Calculated properties

| Compound | Space group | System | expt. | Theory | Remark | Result |
|---|---|---|---|---|---|---|
| YbTiWO6 | P4mm | - | - | GGA-PBEsol | - | ρ 7.411 g/cm³; mean NN distance 1.941 angstrom; lattice parameter a 3.804 angstrom; mean Ti-site bond distance (CN = 5) 1.922 angstrom |
| SnGe2SiO8 | P2 | - | - | DFT-LDA | doubtful | hole effective mass (harmonic mean over directions) 2.012 m_e |
| Sn3Pb3Si2 | P3m1 | - | - | PET-MAD-S 1.6 (machine-learned potential) | - | wavenumber of the lowest-lying optical phonon at the Brillouin zone centre (negative if imaginary) 23.20 cm-1 |
| MgSnV2O8 | Amm2 | - | - | GGA-PBE | - | E_f -1.96 eV per atom |
| aluminum antimonate | P2_1 | under 1.5 GPa | - | r2SCAN+D3(BJ) | doubtful: it includes the strain energy of another functional's geometry | relative enthalpy ΔH vs. the P3121 polymorph 72.39 meV atom⁻¹ |
| Na2MoO4 | Fd-3m | +0.5% uniaxial strain along [001] | unstrained Na2MoO4 (Fd-3m): volume = 13.50 Å³/atom (298 K, diffraction) | GGA-PBEsol | - | average volume per atom 13.4 Å3/atom |
| LaAlO3 | Imma | - | - | GGA-PBE | without LO-TO splitting | ω_max(Γ) 727 cm-1 |
| low cristobalite (silica) | - | - | SiO2 (phase not stated): band gap = 9.0 eV (indirect) | HSE | - | calculated E_gap 7.45 eV |